At the PBEsol level, Ge3SnSi2N8 (C2) (remark: doubtful) shows a hole conductivity effective mass (directional harmonic mean) of 1.347 m₀.
At the r2SCAN level, the (010) facet of Cd5HgS6 (Cm) (6.3 Å film) shows an E_vac − E_CBM of 4.1 eV.
At the MACE-MPA-0 (machine-learned potential) level, BaSrZrTiO6 (Pmmm) shows a shear modulus (VRH average) of 89.08 GPa, an E_VRH of 224.8 GPa, a largest normal-mode wavenumber at the simulation cell's Brillouin-zone center of 744.2 cm⁻¹, a Hill-averaged Poisson ratio of 0.262, a longitudinal acoustic velocity (polycrystalline average) of 7.080 km s⁻¹ and a transverse acoustic velocity vT in polycrystalline form of 4.021 km s⁻¹.
According to PBE, the (0001) facet of Mn3Sn (P63/mmc) (4.3 Å film) has a nearest-neighbor distance averaged over all atoms of 2.658 angstrom, a film thickness (nucleus to nucleus) of 2.954 angstrom and a smallest interatomic separation of 2.624 angstrom.
At the r2SCAN level, zinc-site copper in ZnAg3 (P63/mmc) (16.7% Cu) (remark: doubtful) shows a density of states within about 0.4 eV of the Fermi energy of 0.252 states/eV per atom.
According to HSE06@PBE, a neutral arsenic vacancy defect in K2GeAs2 (Ibam) (30-atom cell) has a calculated largest Eg near the Fermi energy of 0.662 eV, a calculated HOMO-LUMO gap of 0.662 eV, a total spin moment per cell of 0.999 Bohr magnetons and a max. atomic spin moment ms of 0.086 Bohr magnetons.
According to RPBE, the (110) facet of TiO2(B) (C2/m) (7.1 Å film) has an ionization potential of 7.1 eV. Measurements on TiO2 (P42/mnm) find an ionisation energy of 8 eV ((110) face).
At the PBEsol level, Al2TaNbO8 (Cm) shows a crystallographic density Dx of 5.306 g/cm3, a nearest-neighbor distance averaged over all atoms of 1.837 angstrom, an a of 15.97 angstrom, a cell parameter along the b axis of 3.612 angstrom, a unit-cell edge length c of 4.945 angstrom and a ∠(a, c) of the conventional cell of 90.03 °.
At the r2SCAN level, the (111) surface of L12 MgAg3 (Pm-3m) (4.7 Å film) shows a nearest-neighbor distance averaged over all atoms of 2.868 angstrom, a film thickness (nucleus to nucleus) of 2.334 angstrom and a smallest interatomic separation of 2.868 angstrom.
At the PBE level, CuPt-ordered InGaAs2 (R3m) shows an a of 4.223 angstrom, a unit-cell edge length c of 20.73 angstrom, a crystallographic density Dx of 5.202 g/cm3, a nearest-neighbor distance averaged over all atoms of 2.542 angstrom and a smallest interatomic separation of 2.493 angstrom.
According to BLYP, Li2Mg (Cmcm) has an average volume per atom of 21 A^3/atom.
At the PBE level, LaAg2 (Fd-3m) (remark: doubtful) shows a density of states within about 0.4 eV of the Fermi energy of 0.993 states/eV per atom.
At the MS2 level, Hf4C3N (Pm-3m) shows an average volume per atom of 12 A^3/atom.
At the PBE level, the (100) facet of ZrO2 (P42/nmc) (16.3 Å film) shows a specific surface energy of 1.1 J m⁻². In the lab, ZrO2 (tetragonal, P42/nmc) shows a mean surface energy of 0.9 J/m² (nanostructure, surface enthalpy, nanocrystalline samples, area from XRD crystallite size, oxide melt solution calorimetry).
According to LDA, the (11-20) facet of ordered Sn0.25Si0.75C (P3m1) (8.0 Å film) (remark: doubtful: it includes the strain energy of another functional's geometry) has a specific surface energy of 2.5 J m⁻².
At the r²SCAN+rVV10 level, LiPd7 (Fm-3m) (remark: doubtful) shows a density of states within about 0.4 eV of the Fermi energy of 1.112 states/eV per atom.
At the PBE+D3(BJ) level, ordered W0.75Mo0.25S2 (Cm) shows an electron effective mass m* of 0.61 m₀.
According to PBE+D3, a free-standing 2D crystal of ordered SnS1.5Se0.5 (Cm) (1 layer) (remark: doubtful) has an electron effective mass m* of 0.34 m₀.
At the AM05 level, the (010) facet of TiSi (Cmmm) (12.7 Å film) shows a density of states within about 0.2 eV of the Fermi energy of 0.668 states/eV per atom.
According to r2SCAN, the (10-11) surface of KSbO3 (R-3) (4.5 Å film) has a specific surface energy of 0.6 J m⁻².
According to PBEsol, a neutral nitrogen vacancy defect (next to 1 Si) in Zr3Si3N8 (R3) (28-atom cell, from the pure elements) has an E_form of 3.3 eV.
According to PBEsol, the (100) surface of orthorhombic YMnO3 (Pnma) (5.6 Å film) has a specific surface energy of 1.1 J m⁻².
At the r2SCAN level, neutral boron in an interstitial position in Hf2Ta3NbN6 (P-6m2) (48-atom cell) shows a density of states within about 0.4 eV of the Fermi energy of 0.271 states/eV per atom.
According to PBE, a neutral Pd-on-Ge antisite in SrPd2Ge2 (I4/mmm) (25-atom cell) has a density of states within about 0.4 eV of the Fermi energy of 0.538 states/eV per atom.